Simulation summary

| Compound | Symmetry | System | Method | Remark | Mean atomic volume [Å³ per atom] | measured |
|---|---|---|---|---|---|---|
| CoMnEuAs<sub>2</sub> | I-4m2, #119 | ε_[110] = +2.4%, uniaxial | GGA-PBEsol | - | 16.4 | - |
| Ca<sub>3</sub>SiS | Pm-3m, #221 | - | GGA-PBE | - | 28.7 | - |
| Al<sub>5</sub>W<sub>2</sub>Ta<sub>3</sub> | P4/mmm, #123 | - | MACE-MPA-0 (machine-learned potential) | - | 16.2 | - |
| Ru<sub>9</sub>Re | P-6m2, #187 | under biaxial strain of -0.5% in the (0001) plane | DFT-LDA | - | 13.0 | - |
| Mo<sub>4</sub>ZrHfN<sub>6</sub> | P3m1, #156 | under biaxial strain of -0.8% in the (0001) plane | GGA-PBE | - | 10.6 | - |
| tetragonal PbTiO3 | P4mm | - | GGA-PBE | doubtful: it relaxed to a cell whose proportions differ from the given one's by over 8% | 14.1 | volume = 12.66 Å³/atom (90 K, diffraction) |
| Sn<sub>3</sub>CdPb<sub>2</sub>Te<sub>6</sub> | P4/mmm, #123 | ε_[110] = -0.5%, uniaxial | GGA-PBEsol | - | 30.9 | - |
| indium | C2/m, #12 | - | GGA-PBE | - | 28.3 | In (I4/mmm): volume = 25.49 Å³/atom (diffraction) |
| ZrTiBa<sub>2</sub>O<sub>6</sub> | Fm-3m, #225 | - | GGA-PBEsol | - | 13.6 | - |
| Ga<sub>5</sub>PAs<sub>4</sub> | R3m, #160 | - | r²SCAN | - | 22.2 | - |
| VTi<sub>3</sub>O<sub>8</sub> | C2/m, #12 | - | GGA-PBEsol | - | 10.2 | - |
| CuPt-ordered GaInP<sub>2</sub> | R3m, #160 | under biaxial strain of -3.6% in the (10-10) plane | PET-OMat-S+D3(BJ) (machine-learned potential) | - | 21.8 | - |
| MnHfGe | P-62m, #189 | - | PET-OMat-S (machine-learned potential) | - | 15.9 | - |
| Au<sub>2</sub>Sc<sub>3</sub>CsTe<sub>6</sub> | C2/m, #12 | ε_[010] = -0.75%, uniaxial | DFT-LDA | - | 28.7 | - |
| beta′-AgMg | - | - | DFT-LDA | - | 16.9 | volume = 18.00 Å³/atom (diffraction) |
| ZrTiO<sub>4</sub> | R-3m, #166 | under 10 GPa pressure | PET-OMat-S (machine-learned potential) | - | 9.9 | - |
| BST50 | P4mm, #99 | under biaxial strain of -1.5% in the (001) plane | GGA-PBEsol | - | 12.1 | - |
| bixbyite yttrium(III) oxide | - | - | PET-OMat-S+D3(BJ) (machine-learned potential) | - | 14.8 | volume = 14.89 Å³/atom (diffraction) |
| SnGeTe2 | P4/mmm | - | GGA-PBE | - | 29.9 | - |
| sodium metathioborate | P2<sub>1</sub>/c, #14 | under biaxial strain of +2.25% in the (001) plane | GGA-PBEsol | - | 25.3 | unstrained NaBS2 (R-3c): volume = 20.65 Å³/atom (diffraction) |
| TiHfSiGe | Pm, #6 | under biaxial strain of -1% in the (001) plane | r²SCAN | - | 16.3 | - |
| HfZrSrBaO<sub>6</sub> | Pmmm, #47 | - | r²SCAN | - | 14.4 | - |
| Mg<sub>2</sub>SeTe | R3m, #160 | - | LAK | - | 30.4 | - |
| CsCl-type LiAu | Pm-3m | +2% biaxial strain in the (111) plane | MACE-MPA-0 (machine-learned potential) | - | 15.9 | - |
| SnPb<sub>2</sub>S<sub>2</sub>Se | Imm2, #44 | under biaxial strain of -3% in the (001) plane | DFT-LDA | - | 23.9 | - |
| Ca<sub>2</sub>BaPAs | P4mm, #99 | under biaxial strain of +0.8% in the (100) plane | GGA-PBE | - | 37.2 | - |
| VZr<sub>2</sub>Se<sub>3</sub>Te<sub>3</sub> | P3m1, #156 | - | PBE+D3(BJ) | - | 24.5 | - |
| In3Ga4AlSb8 | Pm | - | GGA-PBE | - | 32.4 | - |
| CaOsO2Se | P4/mmm | at 6 GPa | DFT-LDA | - | 14.9 | - |
| In3PAs2 | I-4m2 | - | PET-OMAD-S (machine-learned potential) | - | 27.3 | - |
| MoW<sub>3</sub>Si<sub>8</sub> | C2/m, #12 | - | GGA-PBEsol | - | 13.4 | - |
| rock-salt lithium chloride | - | - | r²SCAN+D3(BJ) | - | 15.9 | volume = 17.00 Å³/atom (diffraction) |